{"compound": "TiFe₂Ge", "space_group": "No. 225", "system": "on the lattice of HfFe2Ge", "method": "PBEsol", "remark": "doubtful: differences from other cells or methods may come from unequal k-meshes, smearings or other settings", "B0 [GPa]": 146}
{"compound": "YNiCuZn", "space_group": "No. 160", "method": "PBEsol", "volume per atom [Å³ per atom]": 16}
{"compound": "C12H28NiP2Se4", "space_group": "P21/c", "system": "at 1.5 GPa", "method": "HSE06", "computed Eg^dir [eV]": 3.040}
{"compound": "Au₂CuAlTe₄", "space_group": "No. 1", "method": "rev-vdW-DF2", "remark": "doubtful: it includes the strain energy of another functional's geometry", "energy relative to the I4̄2m ordering [meV atom⁻¹]": 3.994}
{"compound": "ordered HgSe₀.₆Te₀.₄", "space_group": "No. 44", "method": "r²SCAN", "volume per atom [Å³ per atom]": 32}
{"compound": "TiP", "space_group": "No. 225", "method": "TPSS", "near-Fermi-level density of states (DOS, window half-width ≈ 0.2 eV) [states/eV per atom]": 0.652, "mean Fermi velocity ⟨vF⟩ [10⁵ m/s]": 5.133}
{"compound": "Sc2C", "space_group": "P-3m1", "system": "-1.5% biaxial strain in the (0001) plane", "method": "WC", "near-Fermi-level density of states (DOS, window half-width ≈ 0.2 eV) [states/eV per atom]": 0.868, "mean Fermi velocity ⟨vF⟩ [10⁵ m/s]": 2.131}
{"compound": "Ti₆O", "space_group": "No. 162", "system": "-1.2% biaxial strain in the (11-20) plane", "method": "r²SCAN", "cell length a [Å]": 5.071, "lattice parameter c [Å]": 4.669, "theoretical density [g/cc]": 4.789, "average distance from each atom to its closest neighbor [Å]": 2.078, "minimum distance from O to its nearest neighbors [Å]": 2.071, "distance from O to its farthest first-shell neighbor [Å]": 2.094, "lab value": "unstrained Ti6O (P-31m): a = 5.13, c = 4.74 Å (diffraction)"}
{"compound": "epsilon-Bi₂O₃", "method": "r²SCAN", "harmonic mean of the directional hole effective masses [m₀]": 0.859}
{"compound": "Xe", "space_group": "No. 229", "method": "rVV10", "volume per atom [Å³ per atom]": 56}
{"compound": "ordered In₀.₈Al₀.₂P₀.₂Sb₀.₈", "space_group": "No. 160", "method": "r²SCAN", "B0 [GPa]": 48}
{"compound": "TiZnGa", "space_group": "No. 194", "method": "PBEsol", "E_f [eV/atom]": -0.4}